DFT results

gamma-indium monoselenide (#160)
functional: r2SCAN
atomic volume: 30.8 Å^3/atom

TcVC (#29)
functional: r2SCAN
atomic volume: 11.2 Å^3/atom

OsIr3Sb3Te2S3 (#4)
functional: r2SCAN+rVV10
atomic volume: 19.5 Å^3/atom

AcTaO4 (Cmc21)
functional: r2SCAN
atomic volume: 14.2 Å^3/atom

MgCu2SiS4 (#31)
functional: r2SCAN
atomic volume: 18.6 Å^3/atom
experiment: volume 18.83 Å³/atom (293 K, diffraction)

Al6Co3KP2 (#99), without spin polarization
functional: r2SCAN
atomic volume: 16.5 Å^3/atom

LaGeSe3 (#14)
functional: r2SCAN+rVV10
atomic volume: 26.6 Å^3/atom

MgCuKTe2 (#156)
functional: r2SCAN
atomic volume: 30.1 Å^3/atom